{"compound": "trigonal ordered In0.25Ga0.75Te0.5Se0.5", "space_group": "P3m1, #156", "system": "Ge-for-Ga substitution (next to 1 Ga and 3 Se), 1/12 substitution", "method": "PBE+D3(BJ)", "lattice constant a [Å]": 4.009, "lattice constant c [Å]": 16.53, "mean distance from the doped site to its 4 nearest neighbours [Å]": 2.587, "change in volume per atom [%]": 0.322}
{"compound": "monoclinic CdHgZnS3 (cadmium mercury zinc sulfide)", "space_group": "Cm, #8", "method": "DFT-PBE", "lattice constant a [Å]": 13.57, "lattice constant b [Å]": 4.073, "lattice constant c [Å]": 5.817, "density [g/cm³]": 5.423, "mean distance to the nearest neighbour [Å]": 2.434, "β of the conventional cell [°]": 115.3}
{"compound": "tetragonal ordered Ge0.5Si0.5O2", "space_group": "I4_1md, #109", "system": "Bi-for-Ge substitution, 1/6 substitution", "method": "DFT (LDA)", "lattice constant a [Å]": 6.138, "lattice constant c [Å]": 5.668, "mean distance from the doped site to its 6 nearest neighbours [Å]": 2.095, "change in volume per atom [%]": 5.304}
{"compound": "AgFeGa4Se8", "space_group": "C2", "method": "DFT-PBE", "lattice constant a [Å]": 12.98, "lattice constant b [Å]": 5.485, "lattice constant c [Å]": 10.92}
{"compound": "orthorhombic ordered Sn0.125Ge0.875", "space_group": "Pmm2, #25", "method": "DFT (LDA)", "lattice constant a [Å]": 4.049, "lattice constant b [Å]": 13.26, "lattice constant c [Å]": 7.040}
{"compound": "NiO", "space_group": "Fm-3m", "measured": "a = 4.195 Å (rock salt (B1), cubic form, rhombohedrally distorted below 150 C), density 6.79 g/cm³ (298 K)", "method": "DFT-PBE", "remark": "not the ground state", "lattice constant a [Å]": 4.213, "density [g/cm³]": 6.636, "mean distance to the nearest neighbour [Å]": 2.106, "shortest distance between two atoms [Å]": 2.106}
{"compound": "ZnAlGaSe4", "space_group": "I-4", "system": "Cd substituting for Ga, 1 in 5", "method": "DFT (r2SCAN)", "lattice constant a [Å]": 5.550, "lattice constant c [Å]": 11.08, "mean distance from the doped site to its 4 nearest neighbours [Å]": 2.618, "change in volume per atom [%]": 0.659}
{"compound": "W2RuIrO8", "space_group": "Cmm2", "method": "DFT-PBEsol", "lattice constant a [Å]": 6.771, "lattice constant b [Å]": 6.771, "lattice constant c [Å]": 5.693}
{"compound": "Cd2SSe", "space_group": "P4/mmm", "method": "DFT-PBEsol", "lattice constant a [Å]": 3.905, "lattice constant c [Å]": 5.529, "density [g/cm³]": 6.613, "mean distance to the nearest neighbour [Å]": 2.762, "shortest distance between two atoms [Å]": 2.762}
{"compound": "TiNbCo3Al3", "space_group": "R-3m", "system": "Mn substituting for Co, 1 in 12", "method": "DFT-PBEsol", "lattice constant a [Å]": 5.363, "lattice constant c [Å]": 12.77, "mean distance from the doped site to its 12 nearest neighbours [Å]": 2.678, "change in volume per atom [%]": 0.574}
{"compound": "monoclinic Ga3B2As5", "space_group": "Cm, #8", "method": "DFT-PBEsol", "lattice constant a [Å]": 6.498, "lattice constant b [Å]": 3.752, "lattice constant c [Å]": 15.68}
{"compound": "gray antimony (Sb)", "system": "substitutional Pb, biaxial ε∥ = -1% on (0001), 6.25% Pb", "method": "DFT-PBEsol", "lattice constant a [Å]": 4.281, "lattice constant c [Å]": 11.22, "mean distance from the doped site to its 6 nearest neighbours [Å]": 3.128, "change in volume per atom [%]": 0.470}
{"compound": "α-tin monoselenide", "measured": "a = 11.501, b = 4.153, c = 4.445 Å (orthorhombic Pnma layered, 295 K, earlier experimental crystal structure, on the paper's own axes), density 6.17 g/cm³ (273 K)", "method": "rev-vdW-DF2", "lattice constant a [Å]": 11.70, "lattice constant b [Å]": 4.196, "lattice constant c [Å]": 4.475, "density [g/cm³]": 5.976, "mean distance to the nearest neighbour [Å]": 2.779, "mean spacing of the layers [Å]": 5.850}
{"compound": "rhombohedral ordered In0.4Al0.6N", "space_group": "R-3m, #166", "system": "Sc-for-In substitution, 1/8 substitution", "method": "DFT-PBE", "lattice constant a [Å]": 3.050, "lattice constant c [Å]": 37.91, "mean distance from the doped site to its 6 nearest neighbours [Å]": 2.260, "change in volume per atom [%]": -0.712}
{"compound": "cubic ordered KTa0.5Nb0.5O3", "space_group": "Fm-3m, #225", "system": "Na-for-K substitution, 1/6 substitution", "method": "DFT-PBE", "lattice constant a [Å]": 8.038, "mean distance from the doped site to its 12 nearest neighbours [Å]": 2.826, "change in volume per atom [%]": -0.621}
{"compound": "cubic ordered Al0.25Ga0.75Sb", "space_group": "P-43m, #215", "system": "Ge-for-Sb substitution, Ge doping level: 6.25%", "method": "DFT-PBE", "lattice constant a [Å]": 6.179, "mean distance from the doped site to its 4 nearest neighbours [Å]": 2.501, "change in volume per atom [%]": -1.466}
{"compound": "Ge3C", "space_group": "C2/m", "system": "Sb substituting for Ge (4-fold site), 3.33% Sb", "method": "DFT (r2SCAN)", "lattice constant a [Å]": 7.445, "lattice constant b [Å]": 7.359, "lattice constant c [Å]": 6.157, "mean distance from the doped site to its nearest neighbour [Å]": 2.212, "change in volume per atom [%]": 1.754}
{"compound": "TaTi3Si4", "space_group": "Pmmm", "system": "As substituting for Si (site 1 of 2), 1 in 16", "method": "DFT-PBEsol", "lattice constant a [Å]": 3.556, "lattice constant b [Å]": 4.406, "lattice constant c [Å]": 7.485, "mean distance from the doped site to its 12 nearest neighbours [Å]": 2.821, "change in volume per atom [%]": 1.271}
{"compound": "hexagonal ordered W0.5Mo0.5Te2", "space_group": "P-6m2, #187", "system": "Br-for-Te substitution (next to 3 W), biaxial ε∥ = +1% on (0001), doping level 1/16", "method": "rev-vdW-DF2", "lattice constant a [Å]": 3.571, "lattice constant c [Å]": 14.04, "mean distance from the doped site to its 3 nearest neighbours [Å]": 2.628, "change in volume per atom [%]": 0.323}
{"compound": "monoclinic ordered Ge0.1875Si0.8125", "space_group": "Pm, #6", "system": "Ga-for-Si substitution (site 7 of 13), Ga doping level: 3.85%", "method": "DFT-PBE", "lattice constant a [Å]": 6.761, "lattice constant b [Å]": 3.921, "lattice constant c [Å]": 13.01, "change in volume per atom [%]": 0.690}
{"compound": "tetragonal MgAg6Cl8 (magnesium silver chloride)", "space_group": "I4/mmm, #139", "method": "DFT-PBEsol", "lattice constant a [Å]": 7.672, "lattice constant c [Å]": 10.85}
{"compound": "trigonal TaNbCN", "space_group": "P3m1, #156", "system": "S-for-N substitution, 1/9 substitution", "method": "DFT-PBEsol", "lattice constant a [Å]": 2.999, "lattice constant c [Å]": 5.758, "mean distance from the doped site to its 6 nearest neighbours [Å]": 2.370, "change in volume per atom [%]": 2.379}
{"compound": "orthorhombic Al6PAs3Sb2", "space_group": "Pmm2, #25", "method": "DFT (LDA)", "lattice constant a [Å]": 4.089, "lattice constant b [Å]": 4.089, "lattice constant c [Å]": 17.24}
{"compound": "orthorhombic CdGeAs2 (cadmium germanium arsenide)", "space_group": "Aem2, #39", "system": "Sb-for-Ge substitution (site 2 of 2), Sb doping level: 25%", "method": "DFT (r2SCAN)", "lattice constant a [Å]": 8.429, "lattice constant b [Å]": 8.837, "lattice constant c [Å]": 11.33, "mean distance from the doped site to its 4 nearest neighbours [Å]": 2.673, "change in volume per atom [%]": 3.313}